Simulation summary

When triclinic C8H7Cl2N3S in P-1 is calculated with r²SCAN+rVV10, the V/N is 11.9 Å³/atom. Measurements on it find a volume of 12.18 Å³/atom (113 K, diffraction).
When hexagonal Y2PtSi3 in P6/mmm is calculated with r²SCAN, the V/N is 19.5 Å³/atom.
When orthorhombic RbCl3 in Pnma is calculated with r²SCAN+rVV10, the V/N is 29.0 Å³/atom.
We ran r²SCAN on tetragonal Y2MnIr4Si3 in P-4m2 and found that its V/N is 16.8 Å³/atom.